Computed values

We ran HSE06 on cubic TiS2 and found that its calculated widest gap near the Fermi level is 0.265 eV and its calculated gap between filled and empty levels is 0.265 eV. Measurements on TiS2 (CdI2 type, P-3m1) find a band gap of 0.3 eV (single crystal).
We ran r2SCAN+rVV10+SOC on a neutral Cd vacancy (site 2 of 3) in Cd3Hg3Se2Te4 in P1 (24-atom cell) and found that its calculated widest gap near the Fermi level is 0.646 eV and its calculated gap between filled and empty levels is 0.000 eV.
We ran PBEsol on a neutral missing Ba atom (site 1 of 2) in rhombohedral KBa2TlI6 in R3, #146 (30-atom host supercell) (remark: doubtful: the moment doesn't fit the electron count, so bands are partly filled on this k-mesh) and found that its calculated widest gap near the Fermi level is 3.201 eV and its calculated gap between filled and empty levels is 0.000 eV.
We ran r2SCAN0 on Be6Cd2Zn4Te11Br in P3m1 (far pair) (remark: doubtful) and found that its calculated widest gap near the Fermi level is 2.312 eV.
When Ge7SSe2Te4 in Cm is calculated with HSE06, the calculated widest gap near the Fermi level is 0.616 eV and the calculated gap between filled and empty levels is 0.616 eV.
When a neutral Mg vacancy (site 2 of 3) in Mg5ZnO6 in P-3m1 (48-atom cell) is calculated with PBEsol (remark: doubtful: the moment doesn't fit the electron count, so bands are partly filled on this k-mesh), the calculated widest gap near the Fermi level is 3.379 eV and the calculated gap between filled and empty levels is 0.000 eV.
When Ba5SnS6 in C2/m is calculated with AM05, the calculated widest gap near the Fermi level is 1.912 eV and the calculated gap between filled and empty levels is 1.912 eV.
We ran HSE06 on triclinic Bi2Si3O8Br in P1, #1 (intermediate pair configuration) and found that its calculated widest gap near the Fermi level is 3.207 eV and its calculated gap between filled and empty levels is 1.665 eV.
When a Ga dopant on a B site (next to 2 P and 2 Sb) in orthorhombic B4P2AsSb in Pmm2, #25 (1 of 16 replaced) is calculated with B3LYP+SOC, the calculated widest gap near the Fermi level is 1.596 eV and the calculated gap between filled and empty levels is 1.596 eV.
When orthorhombic Sr3GeSe4 in Pmn21, #31 is calculated with HISS, the calculated widest gap near the Fermi level is 2.834 eV and the calculated gap between filled and empty levels is 2.834 eV.
We ran r2SCAN+rVV10 on orthorhombic CsKZnSn in Ama2, #40 and found that its calculated widest gap near the Fermi level is 0.791 eV and its calculated gap between filled and empty levels is 0.791 eV.
When monoclinic Ga3AlAs2Sb2 in C2, #5 is calculated with HSE06, the calculated widest gap near the Fermi level is 0.770 eV and the calculated gap between filled and empty levels is 0.770 eV.
When a Mo dopant on a Ni site in tetragonal NiTa2O6 in P42/mnm, #136 (1 of 4 replaced) is calculated with HSE06 (remark: doubtful), the calculated widest gap near the Fermi level is 1.808 eV, the calculated gap between filled and empty levels is 0.000 eV, the net spin moment of the cell is 2 μB and the largest spin moment on one atom is 2.483 μB.
We ran HISS on a neutral O vacancy (next to 2 Ni and 1 Ta) in NiTaO4 in I41md (36-atom cell) and found that its calculated widest gap near the Fermi level is 0.621 eV, its net spin moment of the cell is 8 μB and its largest spin moment on one atom is 1.640 μB.
We ran DD-RSH-CAM on fergusonite LuNbO4 and found that its calculated widest gap near the Fermi level is 6.330 eV and its calculated gap between filled and empty levels is 6.330 eV.
We ran B1WC on a neutral missing O atom in tetragonal HfGeO4 in P4/nbm, #125 (48-atom host supercell) and found that its calculated widest gap near the Fermi level is 4.059 eV and its calculated gap between filled and empty levels is 4.059 eV.
When monoclinic Cu2CdSnSTe3 in Cm, #8 is calculated with BEEF-vdW, the calculated widest gap near the Fermi level is 0.356 eV and the calculated gap between filled and empty levels is 0.029 eV.
We ran HSE06 on a Na dopant on an Al site in chalcopyrite AgAlS2 (6.25% Na doping) (remark: doubtful: the k-mesh, or the interpolation on it, may be too coarse) and found that its calculated widest gap near the Fermi level is 2.792 eV. When undoped AgAlS2 (I-42d) is measured, the band gap is 3.13 eV (single crystal, room-temperature gap).
When tetragonal RbK2H2F in I4/mmm, #139 is calculated with mTASK, the calculated widest gap near the Fermi level is 8.750 eV and the calculated gap between filled and empty levels is 8.750 eV.
We ran HISS on a neutral Mn vacancy (site 1 of 2) in Co2Mn3O8 in C2/m (26-atom cell) and found that its calculated widest gap near the Fermi level is 3.010 eV, its calculated gap between filled and empty levels is 3.010 eV, its net spin moment of the cell is 1 μB and its largest spin moment on one atom is 3.123 μB.
We ran HSE12s on spinel GeCu2O4 and found that its calculated widest gap near the Fermi level is 4.327 eV, its calculated gap between filled and empty levels is 4.327 eV and its largest spin moment on one atom is 0.802 μB. When GeCu2O4 (I41/amd) is measured, the ordered moment is 0.89 μB (for Cu, 2 K, neutron powder diffraction).
When Co substituting for Cu in Cu3N in Pm-3m (1 in 24) is calculated with HISS, the calculated widest gap near the Fermi level is 1.055 eV, the calculated gap between filled and empty levels is 1.055 eV, the net spin moment of the cell is 2 μB and the largest spin moment on one atom is 1.865 μB. Experiment gives undoped Cu3N (anti-ReO3, Pm-3m) an optical gap of 1.92 eV (UV-vis absorption).
When a P dopant on an O site (next to 2 Ge and 1 Si) in orthorhombic GeSiO4 in Cmmm, #65 (1 of 32 replaced) is calculated with HSE06, the calculated widest gap near the Fermi level is 2.623 eV, the calculated gap between filled and empty levels is 2.623 eV, the net spin moment of the cell is 1 μB and the largest spin moment on one atom is 0.436 μB.
We ran HSEsol on monoclinic K3BP2 in C2/c, #15 and found that its calculated widest gap near the Fermi level is 2.381 eV and its calculated gap between filled and empty levels is 2.381 eV.